Formula  Symmetry  Case  Method  Remark  Result  expt.
trigonal Pb2SnSTe2  P3m1  biaxial ε∥ = +1.6%, (0001) plane  TPSSh  -  theoretical smallest direct gap 0.770 eV; strain energy Es 2.940 meV/atom; average in-plane stress (tensile positive) 1.006 GPa  -
tetragonal MoIrPt  I4mm  -  r2SCAN  -  formation energy -0.27 eV atom⁻¹  -
trigonal BaMoAsO6  P312  -  rMS-RPBEl  -  net magnetic moment μ 0.11 μB per atom  -
InGa4P2As3  R3m  -2.4% biaxial strain in the (0001) plane  r2SCAN+rVV10+SOC  -  volume per atom 21.8 Å3/atom  -
rutile RuO2  -  biaxial ε∥ = -1.5%, (001) plane  PET-OMat-S (machine-learned potential)  -  strain energy Es 6.320 meV/atom; average in-plane stress (tensile positive) -6.569 GPa  -
trigonal Cs2LiInF6  P-3m1  shear strain of +1.5% between the [11-20] and [0001] directions  HSE06  -  theoretical smallest direct gap 7.722 eV; strain energy Es 0.042 meV/atom; stress in shear 0.048 GPa  -
tetragonal K2HgSnSe4  I-42m  -  PBEsol+D3(BJ)  -  volume per atom 25.8 Å3/atom  volume 28.27 Å³/atom (diffraction)
rhombohedral Ta2V3Co  R-3m  -  LDA  -  formation energy -0.19 eV atom⁻¹  -
tetragonal Sc2Al2BiSb  I4mm  -  PBEsol  -  formation energy -0.48 eV atom⁻¹  -
tetragonal ZrGa2Al3  P-4m2  -  r2SCAN  -  a-axis lattice constant 4.036 Å; c lattice constant 6.644 Å; theoretical density 4.782 g/cc; average nearest-neighbor distance 2.626 Å; average distance from Zr to its 12 nearest neighbors 2.876 Å  -
orthorhombic Mg5CdTe3Se3  Pmm2  -  r2SCAN  doubtful: the gap is so narrow that the bands may be inverted  directionally averaged hole effective mass (harmonic mean) 0.360 m_e  -
rhombohedral MgHg3ZnS5  R3m  -  HSE12s+SOC  -  theoretical E_gap 1.16 eV  -